Task: estimate the derived from perturbation theory for the dielectric response (r²SCAN) result for Ag(NH3)Br (space group P21/m).
Answer: Δn (in-plane) 0.053

Task: estimate the phonons alone in r²SCAN, at 300 K result for thorium ruthenium nitride (Th2RuN3) (space group Immm).
Answer: electronic mean free path ℓ at T = 300 K calculated with r²SCAN 10.7 nm

Task: estimate the r²SCAN+rVV10 result for Cs2TlAsI6 (space group R-3).
Answer: electron effective mass 0.29 m_e

Q: What does r²SCAN+rVV10 give for delafossite CuScO2 (space group R-3m) (gap: HSE06, wavelength: 589, thickness: 500)?
A: The theoretical EP at the smallest direct gap is 1.95 eV.

Q: What does HSE06 give for thallium indium chloride (Tl3InCl4) (space group Pmm2)?
A: The theoretical smallest valence-to-conduction band separation at the same k-point is 2.36 eV.

Q: What does r²SCAN give for NiAs-type PtSb?
A: The net magnetic moment μ is 0.0 μB per atom.

Task: estimate the r²SCAN+D4 result for WO2(SO4) (space group Pc).
Answer: net magnetic moment μ 0.0 μB per atom

Q: What does r²SCAN+rVV10 give for β-cadmium hydroxide?
A: The formation energy from the elements is -1.2 eV atom⁻¹.
As measured, it has a formation enthalpy of -560.7 kJ/mol (298 K, precipitate).

Q: What does r²SCAN+rVV10 give for YbNi (space group Pm-3m)?
A: The net magnetic moment μ is 0.0 μB per atom.

Task: estimate the full matrix elements in PBEsol, on HSE06's bands result for B1 lithium hydride.
Answer: μh from full matrix elements 200 cm²/Vs

Task: estimate the r²SCAN result for BaBeS2 (space group C2/c).
Answer: formation energy from the elements -1.8 eV atom⁻¹

Task: estimate the r²SCAN result for the Li-Rh compound Li3Rh (space group Fm-3m).
Answer: net magnetic moment μ 0.0 μB per atom

Task: estimate the r²SCAN result for potassium magnesium vanadate (KMgVO4) (space group Cmcm).
Answer: V/N 13 Å^3/atom

Task: estimate the PBEsol result for sodium aluminum silicide (Na2AlSi) (space group P4/nmm).
Answer: intrinsic resistivity at 300 K 15 micro-ohm cm

Q: What does PBEsol give for the Sr-Mg-Ga compound Sr2Mg14Ga3 (space group R-3m) (wavelength: 350, thickness: 10)?
A: The yellowness (b*) is 0.00, the chroma C* is 0.00, the solar absorptance of a flat surface is 21 %, the visible light transmission (VLT) at 10 nm film thickness is 22 %, the photon-energy span of the hyperbolic band is 0.00 eV and the 350 nm reflectivity contrast between light polarizations is 1 points.

Q: What does r²SCANh give for Sn2SiSe4 (space group Pc)?
A: The theoretical smallest valence-to-conduction band separation at the same k-point is 1.54 eV and the ρ_calc is 4.35 g/cm³.

Q: What does r²SCAN give for BAsO4 (space group P-43n)?
A: The static relative permittivity is 5.

Q: What does r²SCAN+rVV10 give for GeBr·H2O (space group Cm)?
A: The m*_DOS,e is 0.19 m_e, the electron effective mass in the lightest direction is 0.03 m_e, the interband spacing to the next-higher band at the electron band edge is 1.86 eV, the valence-band DOS effective mass is 1.68 m_e, the smallest principal effective mass of holes is 0.43 m_e and the splitting between the top two valence bands at the VBM is 0.02 eV.

Q: What does r²SCAN+rVV10 give for the K-Ag-Bi compound K2AgBi (space group Cmcm)?
A: The ρ_calc is 4.72 g/cm³, the ΔE vs. competing phases is -17 meV/atom and the E_coh is 2.29 eV atom⁻¹.

Q: What does r²SCAN give for barium iridium germanide (BaIrGe3) (space group I4mm)?
A: The V/N is 21 Å^3/atom.

Task: estimate the HSE06 result for K2Cd2Si2O7 (space group P-31m).
Answer: theoretical smallest valence-to-conduction band separation at the same k-point 4.78 eV

Task: estimate the r²SCAN+rVV10 result for NaBa2AgO4 (space group I4/mmm).
Answer: ρ_calc 5.89 g/cm³, ΔE vs. competing phases -46 meV/atom and E_coh 4.46 eV atom⁻¹

Task: estimate the r²SCAN result for Ba2BiNbO6 (space group R-3).
Answer: formation energy from the elements -2.7 eV atom⁻¹

Task: estimate the the Bethe-Salpeter equation (on r²SCAN's bands, from G0W0's gap) result for NaBH4 (space group P42/nmc) (gap: G0W0).
Answer: theoretical energy of the lowest optically active exciton (with Eg from G0W0) 8.71 eV

Task: estimate the at 0 K, r²SCAN result for zinc-blende CdTe (space group F-43m).
Answer: largest clamped electro-optic coefficient 6.96 pm/V, maximum clamped electro-optic figure of merit n³r 143.5 pm/V and n³r^S/ε in the optimum orientation (ε ∥ applied field) 13.42 pm/V

Q: What does r²SCAN give for calcium sulfate (CaSO4) (space group I4_1/a)?
A: The V/N is 11 Å^3/atom.
When CaSO4 (Cmcm) is measured, the volume is 12.63 Å³/atom (diffraction).

Task: estimate the r²SCAN+rVV10, averaged at 300 K result for AgCd2InSe4 (space group Pmn21).
Answer: avg. mh* 1.01 m_e

Task: estimate the r²SCAN result for zirconium nickel phosphide (ZrNiP) (space group Pnma).
Answer: formation energy from the elements -1.2 eV atom⁻¹

Task: estimate the r²SCAN result for the Tc-Be compound TcBe3 (space group P6_3/mmc).
Answer: ρ_calc 5.44 g/cm³, ΔE vs. competing phases 127 meV/atom, E_coh 4.62 eV atom⁻¹ and D(EF) 0.38 per eV per atom

Q: What does r²SCAN give for scheelite-type lanthanum arsenate?
A: The maximum phonon frequency ω_max at the Gamma point (no NAC) is 829 cm-1, the dominant Raman peak position (700–1400 cm⁻¹ window) is 829 cm-1, the dS/dΩ of the strongest Raman line within 700–1400 cm⁻¹ is 187.6 10⁻⁹ per cm and steradian, the differential Raman cross-section per unit volume summed over all non-LO lines between 700 and 1400 cm⁻¹ is 288.9 10⁻⁹ per cm and steradian and the peak area of the strongest Raman mode in the 700–1400 cm⁻¹ region normalized to the area of the entire spectrum is 31 %.

Q: What does r²SCAN give for BiNiSe2 (space group P4/nmm)?
A: The formation energy from the elements is -0.2 eV atom⁻¹.

Q: What does r²SCAN give for potassium tetrabromopalladate(II) (K2PdBr4) (space group P4/mmm)?
A: The V/N is 34 Å^3/atom.
In the lab, it shows a volume of 33.79 Å³/atom (diffraction).